Calculated properties

DFT-PBEsol predicts that AlNbN2 (#166) has a DOS within ~0.2 eV of E_F of 0.231 states/eV per atom.
In experiments on Ge (Fd-3m), the vacancy formation energy is 1.999 eV. SCAN gives a neutral Ge vacancy (VGe) in Ge (32-atom supercell, referenced to the pure elements) (remark: doubtful: it includes the strain energy of another functional's geometry) a defect formation energy of 3.26 eV.
r2SCAN+SOC predicts that a Ru atom occupying an Ir lattice site (RuIr) (next to 3 Ga and 6 Th) in ThIrGa (#157) (1-in-9 replacement) (remark: doubtful: it includes the strain energy of another functional's geometry) has a substitution energy of 0.98 eV.
MACE-MPA-0 (machine-learned potential) predicts that Ti4Ge2Ni3Si3 (#5) has a maximum phonon frequency at Γ (simulation cell) of 332.6 1/cm.
PBE+D3(BJ) predicts that P substituting for Se (next to 3 Ta) in TaMoSe4 (P-6m2) (1 in 16) has a lattice parameter along the a axis of 3.350 Å, a c-axis length of 12.59 Å, an average distance from the dopant site to its 3 nearest neighbors of 2.437 Å and a change in cell volume per atom of -0.690 %.
DFT-PBEsol predicts that a vanadium atom occupying a Ti lattice site in TiAu4 (#87) (V doping level: 16.7%) has a DOS within ~0.4 eV of E_F of 0.545 states/eV per atom, a degree of spin polarisation around E_F of 21.85 %, a net magnetic moment of the simulation cell (spin only) of 2.203 Bohr magnetons and a max. atomic spin moment m_s of 1.965 Bohr magnetons.
optB88-vdW gives a neutral Si vacancy (next to 3 Nb, 5 Si and 2 W) in NbWSi4 (Cmmm) (36-atom cell) a DOS within ~0.4 eV of E_F of 0.362 states/eV per atom.
PBE0@PBE predicts that a sheet of La2GeBr2 (R-3m) (2 layers) has a VBM depth below vacuum of 5.14 eV.
DFT-PBE predicts that the (001) surface of Pd (film thickness 13.8 Å) has a DOS within ~0.2 eV of E_F of 2.252 states/eV per atom.
Experimentally, NiFe (alloy, Fm-3m) has a saturation moment per atom of 1.64 μB (magnetic induction). vdW-DF2 gives NiFe (#51) a net magnetic moment μ of 1.63 Bohr magnetons per atom.
PBE+D4 gives Sb2BiBrI2 (#4) (remark: doubtful: it includes the strain energy of another functional's geometry) a heat of formation of -0.35 eV atom⁻¹.
In experiments on BN (phase not stated), the formation enthalpy is -254.4 kJ/mol (298 K). rVV10 gives BN (#187) a heat of formation of -1.33 eV atom⁻¹.